RS-DDH run on β-lithium nitride, sheared by +3% between the [112̄0] and [11̄00] axes finished: calculated bandgap = 2.56 eV [measured: unstrained Li3N (hexagonal alpha-Li3N, P6/mmm): band gap = 2.18 eV (single crystal, optical measurement)]
BEEF-vdW run on monoclinic PtSnSSe₃ in #6 (remark: without LO-TO splitting) finished: highest phonon wavenumber at q = 0 (without LO–TO splitting) = 286 cm^-1
GGA-PBEsol run on orthorhombic Y₄Sb₃Bi in #65 finished: mean atomic volume = 29.1 Å3/atom
GGA-PBEsol run on tetragonal TaScBa₂O₆ in #123, -0.5% [001] uniaxial strain (remark: without LO-TO splitting) finished: highest phonon wavenumber at q = 0 (without LO–TO splitting) = 763 cm^-1
GGA-PBEsol run on Lu2C in R-3m finished: crystallographic density Dx = 10.05 g/cm^3, mean NN distance = 2.379 angstrom, cell length a = 3.453 angstrom, unit-cell edge length c = 17.37 angstrom, ⟨d⟩ from the Lu site to its 3 NNs = 2.379 angstrom
r2SCAN+D3(BJ) run on triclinic C₄H₄TlI₃N₂ in #2, pressure: 2 GPa finished: first-shell N bond distance (max.) = 1.330 angstrom, relative volume change = -14.21 %
GGA-PBEsol run on Zr4CuIn3 in P4/mmm (remark: without LO-TO splitting) finished: highest phonon wavenumber at q = 0 (without LO–TO splitting) = 194 cm^-1
revM11 run on triclinic SnTeS₄ in #2, -1% biaxial strain parallel to (100) finished: calculated lowest direct bandgap = 5.900 eV
HSE run on hexagonal cesium bismuthide (Cs₃Bi) in #194 finished: calculated bandgap = 0.27 eV [measured: Cs3Bi (phase not stated): band gap = 0.5 eV]
HSE run on monoclinic Al₂B₄As₃PSb₂ in #8, -1.5% [010] uniaxial strain finished: cell length a = 19.41 angstrom, unit-cell edge length b = 3.613 angstrom, unit-cell edge length c = 6.371 angstrom, crystallographic density Dx = 4.699 g/cm^3, mean NN distance = 2.160 angstrom, minimum first-shell distance around Sb = 2.231 angstrom
SevenNet-0 (machine-learned potential) run on Ca2N2S in C2/c, at 8 GPa finished: mean atomic volume = 15.7 Å3/atom
optPBE-vdW run on trigonal Mo₂CrVC₂N₂ in #164 finished: mean atomic volume = 9.5 Å3/atom
evGW0@PBEsol run on scheelite strontium tungstate, sheared by +4.5% between the [001] and [100] axes finished: calculated lowest direct bandgap = 7.080 eV
PET-OMat-S (machine-learned potential) run on tetragonal In₄CoPd in #123 finished: mean atomic volume = 21.2 Å3/atom
HSE run on rhombohedral CdMgLi₂N₂ in #160 finished: calculated bandgap = 1.48 eV
r²SCAN run on orthorhombic SnPb₄Se₂Te₃ in #44 finished: mean atomic volume = 32.3 Å3/atom
vdW-DF-cx run on Pd3NiAu2 in P4/mmm finished: magnetic moment = 0.22 μ_B/atom
GGA-PBEsol run on tetragonal FePd₂Ni in #123 finished: mean atomic volume = 12.9 Å3/atom
r²SCAN run on monoclinic WSrBa₂Se₆ in #12 (remark: doubtful: the gap is so narrow that the bands may be inverted) finished: me* = 0.35 m0
GGA-PBEsol run on rhombohedral CdLaPS in #166 finished: calculated bandgap = 0.66 eV
PET-OMat-S+D3(BJ) (machine-learned potential) run on trigonal Mo₃SnS₇Te in #156 finished: mean atomic volume = 19.2 Å3/atom
PBEsol+SOC run on trigonal Al₄CuCo₃ in #156 finished: magnetic moment = 0.43 μ_B/atom
r²SCAN run on rhombohedral AgCo₃Ru in #160, constrained to the RuCo₃Cu lattice finished: electronic DOS in a window of about ±0.2 eV centered on the Fermi energy = 0.887 states/eV per atom, spin polarisation of the electronic states near the Fermi level = -38.20 %, max. atomic spin moment ms = 1.867 Bohr magnetons
HSE run on tetragonal InCs₂I₅ in #123 finished: enthalpy of formation = -1.24 eV/atom